DFT results

With r2SCAN meta-GGA, we obtain for rhombohedral LAO a K_0 of 202 GPa. As measured, it has a bulk modulus of 177 GPa (rhombohedral perovskite, XRD).

With DFT (PBEsol), we obtain for CoPdSi (P4/nmm) a K_0 of 214 GPa.

With PET-OMAD-S (machine-learned potential), we obtain for HfNb2N (hafnium niobium nitride) (P4/nmm, No. 129) a K_0 of 181 GPa.

With SevenNet-0 (machine-learned potential), we obtain for SnSb3 (R-3m) a K_0 of 32 GPa.

Calculations on the Nb-Ir-Co compound NbIr2Co (Ama2, No. 40) with r2SCAN meta-GGA yield a K_0 of 308 GPa.

With rVV10, we obtain for CHN5Te3 (Cc, No. 9) a K_0 of 24 GPa.

Calculations on TaAgGa2 (P4/mmm) (on the lattice of TaCuGa2) with DFT (PBEsol) yield a K_0 of 228 GPa.

With PET-OMat-S (machine-learned potential), we obtain for YCuC (yttrium copper carbide) (P4_2/mmc, No. 131) a K_0 of 118 GPa.

With PET-OMAD-S+D3(BJ) (machine-learned potential), we obtain for GaAlN2 (gallium aluminum nitride) (C2/m, No. 12) a K_0 of 134 GPa.

With r2SCAN meta-GGA, we obtain for Mg2SnS4 (magnesium tin sulfide) (I-42m, No. 121) a K_0 of 31 GPa.

With DFT (PBEsol), we obtain for the Au-Pd compound Au3Pd (I4/mmm, No. 139) a K_0 of 182 GPa.

Calculations on the Ni-Al compound Ni7Al (Fm-3m, No. 225) with MEAM (force field) yield a K_0 of 182 GPa.

Calculations on LaMnRuP2 (lanthanum manganese ruthenium phosphide) (C2, No. 5) with SevenNet-l3i5 (machine-learned potential) yield a K_0 of 89 GPa.

With PET-OMat-S (machine-learned potential), we obtain for BaAuP (barium gold phosphide) (I-4m2, No. 119) a K_0 of 51 GPa.

Calculations on CsNiIrCl6 (cesium nickel iridium chloride) (P312, No. 149) with SevenNet-l3i5+D3(BJ) (machine-learned potential) yield a K_0 of 24 GPa.

Calculations on Sc2Pd6B (Fm-3m) with PET-MAD-S 1.6 (machine-learned potential) yield a K_0 of 133 GPa.

With PET-OMat-S+D3(BJ) (machine-learned potential), we obtain for Sc2SSeTe (Pm, No. 6) a K_0 of 36 GPa.

With r2SCAN meta-GGA, we obtain for 3R-calcium digermanide a K_0 of 57 GPa.

Calculations on NaLiSO4 (I-4, No. 82) with DFT (PBEsol) yield a K_0 of 39 GPa.

Calculations on the Fe-Pt-Ag-Ni compound Fe2PtAgNi4 (P4/mmm, No. 123) with DFT-LDA yield a K_0 of 231 GPa.

With r2SCAN meta-GGA, we obtain for La6Sb3PSe2 (C2/m, No. 12) (in the La6As3PSe2 lattice) a K_0 of 90 GPa.

Calculations on Ta5Se4 (tantalum selenide) (I4/m, No. 87) with CHGNet 0.3.0 (machine-learned potential) yield a K_0 of 57 GPa.

With SevenNet-0 (machine-learned potential), we obtain for the Nb-Ni-Rh compound Nb4Ni3Rh5 (Pm, No. 6) a K_0 of 210 GPa.

With PET-MAD-S 1.6 (machine-learned potential), we obtain for Rb2AlF6 (rubidium aluminum fluoride) (P-3m1, No. 164) (under 15 GPa pressure) a K_0 of 105 GPa.